Computed values

Task: estimate the DFT-HSE06 result for tetragonal BaB2S4 in P4/nbm, #125.
Answer: calculated minimum direct band gap 3.36 eV

Q: What does DFT-HSE06 give for orthorhombic Pb2BiVO6 (lead bismuth vanadium oxide) in Cmc21, #36?
A: The calculated minimum direct band gap is 3.99 eV.

Task: estimate the DFT-HSE06 result for tetragonal Sr2RhTaO6 (strontium rhodium tantalum oxide) in I4/m, #87.
Answer: calculated minimum direct band gap 3.04 eV

Q: What does DFT-HSE06 give for monoclinic BaS2 (barium sulfide) in C2/c, #15?
A: The calculated minimum direct band gap is 2.73 eV.

Task: estimate the DFT-HSE06 result for orthorhombic Sr(ClO2)2 in Ccce, #68.
Answer: calculated minimum direct band gap 4.10 eV

Q: What does DFT-HSE06 give for tetragonal BiOI in P4/nmm, #129?
A: The calculated minimum direct band gap is 2.64 eV.
In the lab, it shows a smallest direct gap of 1.94 eV (298 K, optical absorption).

Task: estimate the DFT-r2SCAN result for orthorhombic La2AcTaO7 (lanthanum actinium tantalum oxide) in Cmcm, #63.
Answer: calculated minimum direct band gap 4.18 eV

Task: estimate the DFT-HSE06 result for orthorhombic BiSeI in Pnma, #62.
Answer: calculated minimum direct band gap 1.73 eV
Experimentally, BiSeI (Pnma) has a smallest direct gap of 1.39 eV (film, room-temperature photoluminescence peak).

Q: What does DFT-HSE06 give for triclinic Zn3Al2Sb2Te3 in P1, #1?
A: The calculated minimum direct band gap is 2.10 eV.

Q: What does DFT-HSE06 give for Cs2BeInBr5 in I4/mcm?
A: The calculated minimum direct band gap is 4.09 eV.

Task: estimate the DFT-HSE06 result for orthorhombic Na2ZnSe2 (sodium zinc selenide) in Cmc21, #36.
Answer: calculated minimum direct band gap 2.62 eV
Experiment gives Na2ZnSe2 (Ibam) a band gap of 2.9 eV (powder, diffuse reflectance).

Task: estimate the HSE06+D3 result for tetragonal NH4GaBr4 in I41/a, #88.
Answer: calculated minimum direct band gap 4.51 eV and density 3.34 g cm⁻³